{"compound": "AlB₃As₄", "space_group": "P-43m", "method": "PBE", "arithmetic mean of the Voigt and Reuss shear moduli [GPa]": 81.46, "aggregate Young's modulus Y (VRH) [GPa]": 194.3, "highest Gamma-point phonon wavenumber of the calculated cell [cm-1]": 620.9, "mixing enthalpy with respect to F-43m BAs and F-43m AlAs [meV/atom]": 209.4, "Poisson's ratio (Hill)": 0.193, "estimated Vickers hardness (empirical correlation) [GPa]": 12.30}
{"compound": "SiC", "space_group": "P3m1", "system": "substitutional P impurity at the C site (site 5 of 5), 1 in every 20 substituted", "method": "revPBE+D3", "remark": "doubtful", "net spin magnetisation per cell [μB]": 0.214, "maximum local spin moment [μB]": 0.013}
{"compound": "ScInAl₄N₆", "space_group": "Cm", "system": "substitutional Pb impurity at the Al site (site 2 of 2), 1 in every 12 substituted", "method": "PBEsol", "net spin magnetisation per cell [μB]": 0.926, "maximum local spin moment [μB]": 0.139}
{"compound": "half-Heusler TiPtGe", "system": "substitutional Cu impurity at the Pt site, 1 in every 8 substituted", "method": "PBE", "substitutional energy [eV]": 2.52}
{"compound": "CaSi", "system": "(001) surface slab, t ≈ 8 Å, outermost Ca atoms replaced with Ba", "method": "PBEsol", "average DOS within approximately ±0.2 eV of the Fermi level [states/eV per atom]": 0.518}
{"compound": "WMoO6", "space_group": "Pm", "system": "sheet, 2 layers", "method": "rev-vdW-DF2", "me* [m₀]": 0.52}
{"compound": "K₂TaSbO₆", "space_group": "Fm-3m", "system": "substitutional Cl impurity at the O site, 1 in every 24 substituted", "method": "r2SCAN+D3(BJ)", "substitutional energy [eV]": 5.36}
{"compound": "HfO₂", "system": "(100) surface slab, t ≈ 8 Å, outermost O atoms replaced with Se", "method": "PBEsol", "electron affinity (EA) [eV]": 4.89}
{"compound": "ordered Ge₀.₅Si₀.₅O₂", "space_group": "Pmn2₁", "system": "(100) surface, thickness t = 5.6 Å", "method": "PBEsol", "theoretical electronic band gap [eV]": 2.86}
{"compound": "K₄ZnAs₂", "space_group": "R-3m", "system": "neutral K vacancy (10-fold site), relative to the pure elements, supercell of 28 atoms", "method": "SevenNet-l3i5 (machine-learned potential)", "defect formation energy [eV]": 1.15}
{"compound": "Sn", "space_group": "Fm-3m", "method": "r2SCAN", "average DOS within approximately ±0.2 eV of the Fermi level [states/eV per atom]": 0.507, "avg. Fermi velocity vF [10⁵ m/s]": 15.74}
{"compound": "NiTe", "space_group": "R-3m", "system": "nanosheet, 1-layer", "method": "PBE+D3(BJ)", "workfunction [eV]": 4.58}
{"compound": "B1 InN", "system": "(110) surface, thickness t = 6.6 Å", "method": "PBEsol", "surface energy σ [J/m²]": 1.61}
{"compound": "Sc₂InGaO₆", "space_group": "R3", "method": "PBEsol", "me* [m₀]": 0.37}
{"compound": "Ga₅AlP₆", "space_group": "Cm", "system": "(010) surface, thickness t = 5.8 Å", "method": "PBEsol", "surface energy σ [J/m²]": 0.92}
{"compound": "LaCeO₂Te", "space_group": "I4mm", "method": "PBE", "spin polarization near the Fermi level [%]": 99.91, "maximum local spin moment [μB]": 0.873}
{"compound": "TaNb₃V₂N₆", "space_group": "P3m1", "system": "substitutional W impurity at the Nb site (site 2 of 3), W doping level: 16.7%", "method": "WC", "average DOS within approximately ±0.4 eV of the Fermi level [states/eV per atom]": 0.210}
{"compound": "InSbSe₃", "system": "neutral Se-on-Sb antisite defect in a sheet, 20-atom supercell", "method": "r2SCAN", "remark": "doubtful", "workfunction [eV]": 4.92}
{"compound": "CuPt-ordered Ga₀.₅Al₀.₅As", "system": "(11-20) surface, thickness t = 6.1 Å", "method": "HSEsol", "theoretical direct band gap [eV]": 1.070}
{"compound": "HfZrTiN₃", "space_group": "P3m1", "system": "(11-20) surface, thickness t = 4.7 Å", "method": "SevenNet-0 (machine-learned potential)", "surface energy σ [J/m²]": 2.37}
{"compound": "ZnSnO₃", "space_group": "C2/m", "system": "(001) surface, thickness t = 7.6 Å", "method": "WC", "electron affinity (EA) [eV]": 5.91}
{"compound": "In3GaTe4", "space_group": "Pm", "system": "sheet, 2 layers", "method": "PBEsol+D3(BJ)", "remark": "doubtful", "ionisation energy [eV]": 5.11}
{"compound": "AuCrS₂", "space_group": "R-3m", "system": "(11-20) surface, thickness t = 3.6 Å", "method": "PBE", "workfunction [eV]": 5.18}
{"compound": "HfTa₂Nb₃N₆", "space_group": "Pm", "system": "neutral N vacancy (next to 3 Nb and 3 Ta), 24-atom supercell", "method": "PBEsol", "average DOS within approximately ±0.4 eV of the Fermi level [states/eV per atom]": 0.324}
{"compound": "CdZnSSe", "space_group": "P3m1", "system": "(11-20) surface, thickness t = 4.0 Å", "method": "PBE0@PBE", "theoretical direct band gap [eV]": 4.268, "observed": "Cd0.5Zn0.5S0.5Se0.5 (wurtzite, P63mc): band gap 2.45 eV (film, 300 K, optical transmission)"}
{"compound": "LaPt₂GeSi", "system": "(010) surface slab, t_film ≈ 11 Å, surface ∥ parent {100}_tet", "method": "PBEsol", "theoretical electronic band gap [eV]": 0.00}
{"compound": "Ga₂AlAs₃", "space_group": "Cm", "system": "neutral As vacancy (next to 1 Al and 3 Ga), -1% biaxial strain in the (001) plane, 30-atom supercell", "method": "PBEsol", "theoretical energy gap between occupied and unoccupied states [eV]": 0.000}
{"compound": "Cd₃STe₂", "space_group": "I-4m2", "system": "(100) surface, thickness t = 9.1 Å", "method": "PBEsol", "theoretical direct band gap [eV]": 1.108}
{"compound": "rutile SnO2", "space_group": "P42/mnm", "method": "SevenNet-0 (machine-learned potential)", "average volume per atom [Å³/atom]": 12.6, "observed": "volume 11.92 Å³/atom (diffraction)"}
{"compound": "MnCoPtNi", "space_group": "Pmm2", "system": "(110) surface, thickness t = 6.4 Å", "method": "PBEsol", "mean NN distance [angstrom]": 2.465, "extent of the slab's atomic coordinates along the surface normal [angstrom]": 4.557, "minimum interatomic distance [angstrom]": 2.412}
{"compound": "Tl₂Ga₂Se₂TeS", "space_group": "Fmm2", "method": "PBE", "remark": "doubtful: it includes the strain energy of another functional's geometry", "E_f [eV per atom]": -0.49}
{"compound": "AlBN2", "system": "sheet", "method": "PBEsol", "remark": "doubtful: the cell and its end members may not have kept one structure", "mixing energy relative to isostructural BN and AlN sheets [meV/atom]": 285.9}